When C2CrTi [No. 227] is calculated with revPBE, the magnetic moment is 0.2 Bohr magnetons per atom.
When CoMn2O8Sb2 [No. 14] is calculated with PBE+U, the magnetic moment is 0.0 Bohr magnetons per atom.
We ran PBE+U on Fe3KO6Rb4 [No. 122] and found that its magnetic moment is 0.2 Bohr magnetons per atom.
When Cl6Re [No. 148] (P = 6 GPa) is calculated with PBEsol, the magnetic moment is 0.1 Bohr magnetons per atom.
When MnS [R-3m] is calculated with PBE0, the magnetic moment is 0.0 Bohr magnetons per atom.
We ran RPBE on CrN3NbTi [No. 164] (+2.4% uniaxial deformation along [0001]) and found that its magnetic moment is 0.4 Bohr magnetons per atom.
We ran PBE on MoReTe4 [No. 187] and found that its magnetic moment is 0.1 Bohr magnetons per atom.
When CrN4Nb2W [No. 38] ((001)-plane biaxial strain: +1%) is calculated with PBE, the magnetic moment is 0.2 Bohr magnetons per atom.
We ran r2SCAN on rhombohedral BiFeO3 (P = 4 GPa) and found that its magnetic moment is 0.0 Bohr magnetons per atom. In experiments on BiFeO3 (perovskite), the saturation moment per atom is 0.01 μB (in a saturating field, 5 K, weak ferromagnetism of canted antiferromagnet, epitaxial film, SQUID magnetometry).
When AgCrS2 [No. 160] (+1% uniaxial deformation along [0001]) is calculated with r2SCAN+rVV10, the magnetic moment is 0.8 Bohr magnetons per atom.
When V2WTiO8 [Pm] is calculated with LDA+U, the magnetic moment is 0.3 Bohr magnetons per atom.
When BaO6Ru2Sr [No. 123] (-1% uniaxial deformation along [110]) is calculated with PBE, the magnetic moment is 0.4 Bohr magnetons per atom.
When IrNa4O6Ru [No. 5] is calculated with LAK, the magnetic moment is 0.2 Bohr magnetons per atom.
When BiO6SbTi2 [No. 8] is calculated with vdW-DF, the magnetic moment is 0.1 Bohr magnetons per atom.
When Co3Ga3MnPb [No. 146] is calculated with PBEsol, the magnetic moment is 0.6 Bohr magnetons per atom.
When GdCu4Al8 [I4/mmm] is calculated with PBE+U, the magnetic moment is 0.0 Bohr magnetons per atom.
We ran PBE+U on FeGe2Na5O8 [No. 5] and found that its magnetic moment is 0.3 Bohr magnetons per atom.
We ran r2SCAN on CCo3Zn [No. 221] and found that its magnetic moment is 0.9 Bohr magnetons per atom.
When Cu4O8SiSn [No. 82] is calculated with LDA+U, the magnetic moment is 0.3 Bohr magnetons per atom.
When F8Mn3Zn [No. 111] (-2.4% uniaxial deformation along [001]) is calculated with PBEsol, the magnetic moment is 0.4 Bohr magnetons per atom.
When calcite-type BFeO3 [No. 167] (+0.8% uniaxial deformation along [0001]) is calculated with LDA (remark: not the ground state), the magnetic moment is 1.0 Bohr magnetons per atom.
We ran r2SCAN on HfN4VZr2 [No. 25] and found that its magnetic moment is 0.3 Bohr magnetons per atom.
We ran PW91 on fcc Ni and found that its magnetic moment is 0.6 Bohr magnetons per atom. In experiments on Ni (Fm-3m), the saturation moment per atom is 0.62 μB (experimental value quoted from the CRC Handbook).
We ran PBEsol on Ni4O5Zn [No. 71] ((001)-plane biaxial strain: -0.75%) (remark: doubtful) and found that its magnetic moment is 0.5 Bohr magnetons per atom.
We ran r2SCAN on Na6O5V [No. 63] and found that its magnetic moment is 0.1 Bohr magnetons per atom.
When Fe3Ni3Pt [No. 160] ((0001)-plane biaxial strain: +2.4%) is calculated with LDA, the magnetic moment is 1.5 Bohr magnetons per atom.
When CsF4Mn [No. 85] is calculated with PBE+U, the magnetic moment is 0.7 Bohr magnetons per atom.
When VO2 [P42/mnm] (on the lattice of TaO2) is calculated with PBEsol, the magnetic moment is 0.3 Bohr magnetons per atom.
When CoCu2S4Sn [No. 42] (+3% uniaxial deformation along [001]) is calculated with PBEsol, the magnetic moment is 0.0 Bohr magnetons per atom.
When VMoTe4 [P-6m2] is calculated with PBE, the magnetic moment is 0.2 Bohr magnetons per atom.
When Co6YZr [No. 160] is calculated with PBE, the magnetic moment is 0.8 Bohr magnetons per atom.
When CrFe2O6Rb5 [No. 122] is calculated with PBE+U, the magnetic moment is 0.4 Bohr magnetons per atom.